Calculations on InGaAlP3 (P3m1, no. 156) (biaxially strained by +2% in the (0001) plane) with WC yield a theoretical electronic band gap of 0.90 eV.

Calculations on ordered Mg0.5Cd0.25Zn0.25O (P4/mmm, no. 123) with DFT (PBEsol) yield a lattice parameter along the a axis of 4.395 Å, a length of lattice vector c of 4.395 Å, a D_calc of 5.681 g/cc and an average nearest-neighbor distance of 2.197 Å.

With DFT (PBEsol), we obtain for tetragonal PbTiO3 a volume of 12.6 Å³ per atom. Experiment gives PbTiO3 (P4mm) a volume of 12.62 Å³/atom (298 K, diffraction).

Calculations on ordered Hf0.5Zr0.5S2 (I41/a, no. 88) with HSE06@PBE yield a theoretical minimum direct band gap of 2.193 eV.

Calculations on cubic perovskite YAlO3 with DFT-LDA yield an elastic stiffness coefficient c44 of 160.8 GPa.

Calculations on Cs2RbNi2F7 (I4/mmm) with PBE+U yield a total magnetic moment per atom of 0.00 Bohr magnetons per atom.

Calculations on α-quartz SiO2 with DFT (r2SCAN) yield a heat of formation of -3.02 eV atom⁻¹. Measurements on it find a formation enthalpy of -910.9 kJ/mol (298 K, Kubaschewski thermochemical tables).

Calculations on Cu2ZnSnS4 (I-4, no. 82) (-1.5% uniaxial strain parallel to [001]) with SevenNet-0 (machine-learned potential) yield a volume of 20.3 Å³ per atom. Experimentally, unstrained Cu2ZnSnS4 (I-4) has a volume of 20.02 Å³/atom (293 K, diffraction).

Calculations on ordered W0.5Mo0.5S2 (R3m, no. 160) (biaxially strained by -1.2% in the (0001) plane) with MACE-MPA-0+D3(BJ) (machine-learned potential) yield a volume of 17.3 Å³ per atom.

Calculations on Cu5AuSn2 (Amm2, no. 38) with DFT (r2SCAN) yield a DOS within ~0.2 eV of E_F of 0.247 states/eV per atom.

With PW91, we obtain for CdMn4P4S (I4/mmm, no. 139) (remark: doubtful: it includes the strain energy of another functional's geometry) a heat of formation of -0.04 eV atom⁻¹.

With hybrid DFT (HSE06), we obtain for rock-salt SrTe (-2.4% uniaxial strain parallel to [001]) a theoretical minimum direct band gap of 3.130 eV. When unstrained SrTe (Fm-3m) is measured, the smallest direct gap is 3.6 eV (optical spectroscopy).

With AM05, we obtain for ZrSn3S8 (R-3m, no. 166) a harmonic average of the effective mass of holes over crystal directions of 0.925 m_e.

With DFT-LDA, we obtain for MgTiNi2Bi2 (R3m, no. 160) (biaxially strained by -1% in the (0001) plane) (remark: doubtful: the gap is so narrow that the bands may be crossed or inverted) a theoretical electronic band gap of 0.06 eV.

With DFT-LDA, we obtain for NbReS4 (P-6m2, no. 187) (remark: doubtful: it includes the strain energy of another functional's geometry) a heat of formation of -0.88 eV atom⁻¹.

With GW (G₀W₀@PBEsol), we obtain for ordered Sn0.25Ge0.5Si0.25O2 (P2/m, no. 10) a theoretical electronic band gap of 3.78 eV.

Calculations on BaGeCl4 (P4/nmm) with rev-vdW-DF2 yield a D_calc of 3.644 g/cc, an average nearest-neighbor distance of 2.719 Å, a lattice parameter along the a axis of 5.209 Å, a length of lattice vector c of 11.81 Å and a mean distance between the Cl site and its first-shell neighbors of 3.175 Å.

Calculations on Mg2FeCuSb2 (Pnma, no. 62) with DFT (PBE) yield a volume of 19.6 Å³ per atom.

Calculations on K2MgSnO4 (F-43m, no. 216) with mBJ yield a theoretical minimum direct band gap of 4.294 eV.

With DFT (PBEsol), we obtain for NaNbO3 (R3c) a volume of 11.9 Å³ per atom. Experimentally, it has a volume of 11.93 Å³/atom (84 K, diffraction).

With DFT (r2SCAN), we obtain for MoRh9 (P-6m2, no. 187) a heat of formation of -0.01 eV atom⁻¹.

Calculations on LuNbO4 (P-4m2, no. 115) with PBEsol0 yield a theoretical minimum direct band gap of 4.141 eV.

With PET-MAD-S 1.6+D3(BJ) (machine-learned potential), we obtain for ordered Y3In0.5Al0.5N4 (C2/m, no. 12) a volume of 13.4 Å³ per atom.

With Stillinger-Weber (force field), we obtain for Hg4SeTe3 (R3m) a volume of 32.2 Å³ per atom.